Computed values

Ag1 O2 Sb1 [C2/c, monoclinic], lattice fixed to that of NaSbO<sub>2</sub>
functional: PBEsol
remark: doubtful
static permittivity: 26.2

ordered GaTe<sub>0.5</sub>S<sub>2.5</sub> [P1, triclinic]
functional: r²SCAN
static permittivity: 13.0

Rb2BiOF5 [I4mm]
functional: r²SCAN
static permittivity: 6.0

YSF [Pnma], -3% biaxial strain in the (001) plane, other dimensions held
functional: r²SCAN+D3(BJ)
static permittivity: 10.6

Cl2 I1 N1 Zn3 [Pm, monoclinic]
functional: PBEsol
static permittivity: 8.7

Al4 As1 In2 P5 [P3m1, trigonal], lattice fixed to that of Ga<sub>2</sub>Al<sub>4</sub>P<sub>5</sub>As
functional: PBEsol
static permittivity: 11.1

TeO3 [R-3c], -1.6% biaxial strain in the (10-10) plane
functional: r²SCAN
static permittivity: 12.4

sodium actinium lutetium selenide Na<sub>2</sub>AcLuSe<sub>4</sub> [P2/m, monoclinic]
functional: r²SCAN
static permittivity: 14.8

cesium lead bromide CsPbBr<sub>3</sub> [Cmcm, orthorhombic], (010) in-plane biaxial strain of +1.2%
functional: PBEsol
static permittivity: 18.1
experiment: unstrained CsPbBr3 (Pnma): static permittivity = 20.5 (MHz dielectric measurement)

barium palladium oxide BaPdO<sub>3</sub> [C2/m, monoclinic]
functional: r²SCAN
static permittivity: 20.5

indium tin oxide In<sub>4</sub>SnO<sub>8</sub> [C2/m, monoclinic]
functional: r²SCAN
static permittivity: 10.3

cesium lead iridium hydride CsPbIrH<sub>6</sub> [P3m1, trigonal]
functional: PBEsol
static permittivity: 18.7

sodium lanthanum niobium oxide NaLa<sub>2</sub>NbO<sub>6</sub> [R3, rhombohedral]
functional: r²SCAN
static permittivity: 22.5

Be4 Cd1 S2 Se3 [Imm2, orthorhombic]
functional: PBEsol
static permittivity: 8.9

Cu1 P1 S3 [P4<sub>2</sub>/mnm, tetragonal], at p = 8 GPa
functional: r²SCAN+D4
static permittivity: 9.7

Cs2AgAs [Cmcm], +4.5% biaxial strain in the (001) plane, other dimensions held
functional: r²SCAN
remark: doubtful
static permittivity: 13.4

Ba1 O6 S1 W1 [P3, trigonal]
functional: r²SCAN
static permittivity: 14.4

ordered Mg<sub>0.25</sub>Cd<sub>0.75</sub>Te [Amm2, orthorhombic]
functional: PBEsol
remark: doubtful
static permittivity: 10.6

enargite-type Cu<sub>3</sub>PS<sub>4</sub>, (001) in-plane biaxial strain of +0.8%
functional: PBEsol
remark: doubtful
static permittivity: 11.5

ordered Sc<sub>2</sub>Se<sub>2.5</sub>S<sub>0.5</sub> [Pm, monoclinic]
functional: PBEsol
remark: doubtful
static permittivity: 19.5

In2LuAlSe4S2 [P1]
functional: PBEsol
remark: doubtful
static permittivity: 21.8

ordered MgS<sub>0.4</sub>Te<sub>0.6</sub> [I-4m2, tetragonal], +1.8% shear, axes [110] and [001]
functional: r²SCAN
static permittivity: 7.3

sodium oxide NaO [P6<sub>3</sub>/mmc, hexagonal], at p = 3 GPa
functional: r²SCAN
static permittivity: 5.6

sodium lithium indium oxide Na<sub>4</sub>LiInO<sub>4</sub> [C2, monoclinic]
functional: r²SCAN
static permittivity: 7.7

Al3 Cu1 P2 Se2 [P-4m2, tetragonal], (001)-plane biaxial strain: +2%, cell clamped out of plane
functional: PBEsol
remark: doubtful
static permittivity: 10.7

CsK2AsO4 [I-42m], at 2.5 GPa
functional: r²SCAN+D4
static permittivity: 8.2

Al2 B1 Ga1 N4 [I-4, tetragonal]
functional: SOGGA
static permittivity: 9.6

lithium cadmium tin sulfide Li<sub>2</sub>CdSnS<sub>4</sub> [I-42m, tetragonal], (001) in-plane biaxial strain of -1.5%
functional: PBEsol
static permittivity: 8.2

strontium hafnium fluoride SrHfF<sub>6</sub> [Fm-3m, cubic], input structure in space group R-3
functional: r²SCAN
static permittivity: 4.9

NaLiBe2Sb2 [P-3m1]
functional: PBEsol
static permittivity: 16.0

K2NiF4-type Ca2SiO4 [I4/mmm], +0.8% uniaxial strain along [110]
functional: r²SCAN+D4
static permittivity: 14.9

NaAuBaTeSe [P2], -0.8% uniaxial strain along [010]
functional: r²SCAN
static permittivity: 11.1